TeP2O6F2 (space group P-3) / HSE06+D3 / computed minimum direct band gap 5.139 eV
CsRb2Au3Bi2 (space group R-3m) / HSE / computed minimum direct band gap 1.571 eV
BeHgZn2S4 (space group R3m), +0.75% uniaxial strain along [1-100] / LDA / computed minimum direct band gap 0.827 eV
Pb3ZnSeTe3 (space group Cm) / vdW-DF3-opt2 / computed minimum direct band gap 0.416 eV
ordered Cd0.25Zn0.75Te (space group R3m) / HSE / computed minimum direct band gap 1.816 eV
Cu2HgZrSe2Te2 (space group Fmm2), +2% biaxial strain in the (100) plane / GGA-PBEsol / computed minimum direct band gap 0.415 eV
RbRhTe2 (space group P-3m1), on the lattice of KRhTe2 / HSE / computed minimum direct band gap 1.595 eV
LuSbO4 (space group Cmmm) / LMBJ / computed minimum direct band gap 3.048 eV
B7NP6 (space group R3) / HSE / computed minimum direct band gap 3.354 eV
ordered Mg0.25Zn0.75O (space group R-3m) / SCAN / computed minimum direct band gap 2.203 eV; vs experiment: Mg0.25Zn0.75O (alloy, wurtzite, P63mc): band gap 3.8 eV (film, 300 K, optical absorption)
GeAsSe (space group Pnna), +0.75% uniaxial strain along [010] / RS-DDH / computed minimum direct band gap 2.247 eV
LiSr2NS (space group P4/mmm) / LDA (remark: doubtful: the gap is so narrow that the bands may be crossed or inverted) / computed minimum direct band gap 0.284 eV
antifluorite Li2O, +2.4% biaxial strain in the (110) plane, other dimensions held / r2SCANh / computed minimum direct band gap 6.628 eV
CsAlO2 (space group I-42d), on the lattice of RbAlO2 / M06-SX / computed minimum direct band gap 7.509 eV
NS2O (space group P-1) / r2SCAN+rVV10 / computed minimum direct band gap 2.543 eV
Al3PAsSb (space group C222) / GGA-PBEsol / computed minimum direct band gap 0.793 eV
NaGeSb (space group R3m) / r²SCAN / computed minimum direct band gap 0.580 eV
Ba3SrZn2P2Sb2 (space group Pm), on the lattice of Ba3SrZn2As2Sb2 / HSE / computed minimum direct band gap 1.163 eV
NaLuRuH6 (space group F-43m), +4.5% shear strain between [110] and [001] / PBEsol+SOC / computed minimum direct band gap 2.514 eV
RbAg3Te2 (space group P-3m1), +1.6% biaxial strain in the (0001) plane, other dimensions held / RS-DDH / computed minimum direct band gap 3.264 eV
CuHg2BS4 (space group I-4), +1.5% uniaxial strain along [100], other dimensions held / HSE / computed minimum direct band gap 1.237 eV / E(ε) − E(0) 1.524 meV/atom / uniaxial tensile stress (negative in compression) 1.667 GPa
ordered AlP0.5Sb0.5 (space group Pmc2_1), at 6 GPa / HSE / computed minimum direct band gap 1.419 eV
KBa2BiO (space group P4/mmm), on the lattice of KBa2SbO / LDA (remark: doubtful: the gap is so narrow that the bands may be crossed or inverted) / computed minimum direct band gap 0.088 eV
KRhSe2 (space group R3m) / HSE / computed minimum direct band gap 1.995 eV